orthorhombic TaNb$_{12}$Al$_{3}$ (space group Pmmm, orthorhombic) was studied in r2SCAN meta-GGA, where its volume equals 18 Å³/atom.
rhombohedral CsMnH$_{3}$ (space group R-3m, rhombohedral) was studied in r2SCAN meta-GGA, where its volume equals 16 Å³/atom.
Within r²SCAN+rVV10, trigonal Ba$_{7}$Nb$_{4}$MoO$_{20}$ (space group P3m1, trigonal) is found to have a volume of 15 Å³/atom.
Within r2SCAN meta-GGA, Ti3S (space group Cmcm) is found to have a volume of 15 Å³/atom.
Within r²SCAN+rVV10, Cd4B6O13 (space group I-43m) is found to have a volume of 10 Å³/atom.
Within r²SCAN+U, triclinic CuV(PO$_{4}$)$_{2}$ (space group P-1, triclinic) is found to have a volume of 11 Å³/atom.
Rb2W3O9(TeO3) (space group P31c) was studied in r²SCAN+rVV10, where its volume equals 15 Å³/atom. Experimentally, Rb2W3O9(TeO3) (P31c) has a volume of 15.46 Å³/atom (diffraction).
Cu2ZnSnSe2S2 (space group Fmm2) was studied in r2SCAN meta-GGA, where its volume equals 21 Å³/atom.
Within r²SCAN+U, tetragonal Li$_{4}$UO$_{5}$ (space group I4/m, tetragonal) is found to have a volume of 10 Å³/atom.
Within r2SCAN meta-GGA, hexagonal Hf$_{6}$CoGa$_{2}$ (space group P-62m, hexagonal) is found to have a volume of 19 Å³/atom.
cubic IrSi$_{2}$ (space group Fm-3m, cubic) was studied in r2SCAN meta-GGA, where its volume equals 15 Å³/atom.
tetragonal NaTaO3 (space group P4/mbm) was studied in r²SCAN+rVV10, where its volume equals 12 Å³/atom. Experimentally, NaTaO3 (Pnma) has a volume of 11.74 Å³/atom (diffraction).
tetragonal Mn$_{4}$RuGa$_{5}$ (space group P4/mmm, tetragonal) was studied in r2SCAN meta-GGA, where its volume equals 14 Å³/atom.
monoclinic Sr$_{2}$BeO$_{3}$ (space group C2/c, monoclinic) was studied in r2SCAN meta-GGA, where its volume equals 15 Å³/atom.
Within r²SCAN+D4, tetragonal LaZrIr (space group P4/nmm, tetragonal) is found to have a volume of 25 Å³/atom.
orthorhombic BaPdS$_{2}$ (space group Cmcm, orthorhombic) was studied in r²SCAN+rVV10, where its volume equals 25 Å³/atom.